Calculated properties

PBE run on KPd2O3 in R-3m, #166 finished: V/N = 17.3 Å³/atom [expt.: volume = 16.66 Å³/atom (293 K, diffraction)]
PBE run on ReMoTe4 in P-6m2 (remark: doubtful: it includes the strain energy of another functional's geometry) finished: formation energy per atom = 0.01 eV/atom
rev-vdW-DF2 run on FeCl2 (ferrous chloride) in R-3m, #166 finished: total magnetic moment per atom = 1.33 Bohr magnetons per atom [expt.: saturation moment per atom = 1.467 μB (single crystal, in a saturating field, 4.2 K, saturation magnetisation above the metamagnetic transition)]
PBE run on H2NbBiO6 in R-3 finished: V/N = 9.9 Å³/atom
SevenNet-0+D3(BJ) (machine-learned potential) run on Sr2CdTeO6 in C2/m, #12 finished: wavenumber of the lowest-lying optical phonon at the Brillouin zone centre (negative if imaginary) = 76.28 cm⁻¹
PBE+D3(BJ) run on TaMoSe2Te2 in P3m1, #156 finished: lattice parameter a = 3.458 Å, cell length c = 13.20 Å, theoretical density = 8.384 g/cm3, average nearest-neighbor distance = 2.629 Å
PBEsol run on K4CuCrS4 in I222, #23, under biaxial strain of +2% in the (001) plane finished: density of states within about 0.2 eV of the Fermi energy = 0.517 states/eV per atom, spin polarisation in the vicinity of the Fermi level = 100 %, largest local spin magnetic moment μ_spin = 2.602 Bohr magnetons, ΔE vs. the undeformed cell = 2.428 meV/atom, direction-averaged in-plane stress σ_ip (positive for tension) = 0.780 GPa
MACE-MPA-0 (machine-learned potential) run on Fe5Rh4Ni in P4/m, #83 finished: bulk modulus B = 192 GPa
PBEsol run on Al2CTe in R3m finished: polycrystalline shear modulus in the Voigt-Reuss-Hill approximation = 33.31 GPa, E_Hill = 85.41 GPa, C11 = 134.3 GPa, C12 = 39.25 GPa, C13 = 30.85 GPa, C33 = 119.2 GPa
rSCAN run on PtSSe, sheet (remark: doubtful) finished: ionisation energy = 6.71 eV
LDA run on beta-PbO2 in P42/mnm finished: V/N = 14.3 Å³/atom [expt.: volume = 13.88 Å³/atom (diffraction)]
r²SCAN run on AgAlAs2P2 in C2, #5 finished: directionally averaged hole effective mass (harmonic mean) = 0.546 m₀
r²SCANh run on CdMgV2O7 in C2 finished: calculated smallest valence-to-conduction band gap at the same k-point = 4.042 eV
PBE run on TaNbO5 in Pmc2_1, #26, under biaxial strain of -1.5% in the (010) plane finished: CBM effective mass = 0.79 m₀
PBE run on nickel orthosilicate spinel, without spin polarization finished: V/N = 9.5 Å³/atom [expt.: Ni2SiO4 (Fd-3m): volume = 9.30 Å³/atom (296 K, diffraction)]
PBE run on Ca3In2N4 in C2/c finished: V/N = 16.1 Å³/atom
r²SCAN run on InAlN2 in Pna21, +2% uniaxial strain along [010] finished: lattice parameter a = 5.674 Å, b-axis lattice constant = 6.780 Å, cell length c = 5.338 Å, theoretical density = 5.494 g/cm3, average nearest-neighbor distance = 1.960 Å, shortest center-to-vertex distance in the N coordination polyhedron = 1.890 Å
PBEsol run on Mo2Co2NiSi4 in P3m1, +1.5% biaxial strain in the (0001) plane finished: density of states within about 0.2 eV of the Fermi energy = 0.585 states/eV per atom, ΔE vs. the undeformed cell = 5.652 meV/atom, direction-averaged in-plane stress σ_ip (positive for tension) = 4.171 GPa
r²SCAN+D3(BJ) run on RuO4 in C2/c finished: calculated smallest valence-to-conduction band gap at the same k-point = 2.653 eV
PBEsol run on SrZrO3 (strontium zirconate) in Imma, #74 finished: V/N = 13.8 Å³/atom [expt.: SrZrO3 (Pnma): volume = 13.79 Å³/atom (diffraction)]
PBEsol run on ScCdInO4 in R3m, #160 finished: directionally averaged hole effective mass (harmonic mean) = 2.141 m₀
PBE run on PdPtGe in Pm, #6, under biaxial strain of +0.8% in the (010) plane finished: lattice parameter a = 6.796 Å, b-axis lattice constant = 3.486 Å, cell length c = 6.834 Å, theoretical density = 13.25 g/cm3, average nearest-neighbor distance = 2.546 Å, shortest center-to-vertex distance in the Pt coordination polyhedron = 2.491 Å
LDA run on MoTaS2Se2 in P-6m2, #187, [11-20]–[1-100] shear strain: +1.5% finished: density of states within about 0.2 eV of the Fermi energy = 0.443 states/eV per atom
LDA run on alpha-gallium oxide, under biaxial strain of +1.6% in the (0001) plane finished: calculated smallest valence-to-conduction band gap at the same k-point = 2.564 eV [expt.: unstrained Ga2O3 (α (corundum), R-3c): smallest direct gap = 5.3 eV]